DFT results

We ran r2SCAN on NaLi2MoF6 in R-3, no. 148 (+1.5% [0001] uniaxial strain) and found that its average volume per atom is 12.0 Å³ per atom.

We ran PBEsol on LaS2 in C2/m, no. 12 and found that its average volume per atom is 24.9 Å³ per atom. When LaS2 (Pnma) is measured, the volume is 22.93 Å³/atom (diffraction).

When YAl2 in P6/mmm, no. 191 (+1% (0001) biaxial strain) is calculated with HSE06, the average volume per atom is 21.2 Å³ per atom.

We ran LDA on CsAuF6 in R-3m and found that its average volume per atom is 15.9 Å³ per atom.

We ran r2SCAN on CsAgPo in P4/nmm, no. 129 (+3% (001) biaxial strain) and found that its average volume per atom is 39.8 Å³ per atom.

When BSi2P in I-42d (at 8 GPa) is calculated with PBEsol+D3, the average volume per atom is 14.4 Å³ per atom.

When SnPb3C2Ge2 in Pmm2 is calculated with SOGGA, the average volume per atom is 23.5 Å³ per atom.

We ran LDA on InGaSe2I2 in Cm (-0.75% biaxial strain in the (010) plane) and found that its average volume per atom is 30.7 Å³ per atom.

When Cs4AuCuAs2 in C2/m (-0.75% uniaxial strain along [100]) is calculated with r2SCAN+rVV10, the average volume per atom is 34.4 Å³ per atom.

When In2Al2NP3 in Pmm2 is calculated with HISS, the average volume per atom is 19.6 Å³ per atom.

We ran PBEsol on ScSbSe in P4/nmm, no. 129 and found that its average volume per atom is 23.2 Å³ per atom.

We ran MS-B86bl on NbMn4In in F-43m, no. 216 (remark: doubtful) and found that its average volume per atom is 13.4 Å³ per atom.